Calculated properties

Compound & Space group & Theory & Atomic volume [Å3/atom] & lab value \\
\hline
ScZr$_{3}$Rh$_{4}$ & Pmmm, No. 47 & r²SCAN & 17 & - \\
LaMgAg$_{4}$ & F$\bar{4}$3m, No. 216 & r²SCAN & 21 & - \\
V2MnFe & Fm-3m & r²SCAN & 13 & - \\
Ba$_{4}$PdBi & C2/c, No. 15 & r²SCAN & 48 & - \\
YMgInTe3 & Cmcm & r2SCAN+rVV10 & 32 & - \\
TiRh & Cmmm, No. 65 & r²SCAN & 15 & TiRh (P4/mmm): volume = 14.60 Å³/atom (diffraction) \\
HfRhIrSn & I$\bar{4}$m2, No. 119 & r²SCAN & 17 & - \\
K$_{2}$MgPu$_{3}$O$_{12}$ & P$\bar{1}$, No. 2 & r2SCAN+U & 17 & - \\